Calculated properties

hybrid DFT (HSE06) predicts that Y5ScAl2O2 (Amm2) has an average volume per atom of 20.9 Å3/atom.
DFT-PBEsol gives Rh3Ni2Cu (P3m1) an average volume per atom of 12.4 Å3/atom.
Experimentally, ScAl3C3 (P63/mmc) has a volume of 11.68 Å³/atom (diffraction). DFT (r2SCAN) predicts that ScAl3C3 (P63/mmc) has an average volume per atom of 11.6 Å3/atom.
DFT-PBEsol predicts that Y2Pt4CdGa (P-3m1) has an average volume per atom of 18.9 Å3/atom.
LAK predicts that Co1 Ge2 Ni3 (P4mm) (+2.4% biaxial strain in the (001) plane) has an average volume per atom of 12.8 Å3/atom.
hybrid DFT (HSE06) gives Al1 As1 Cs1 H1 (P3m1) (+1.6% biaxial strain in the (0001) plane) an average volume per atom of 25.4 Å3/atom.
hybrid DFT (HSE06) predicts that AgAu2Pb (Cmc21) (-1.5% biaxial strain in the (100) plane) has an average volume per atom of 21.1 Å3/atom.
DFT-PBEsol gives Co2 Fe1 Ni9 (P4/mmm) an average volume per atom of 10.4 Å3/atom.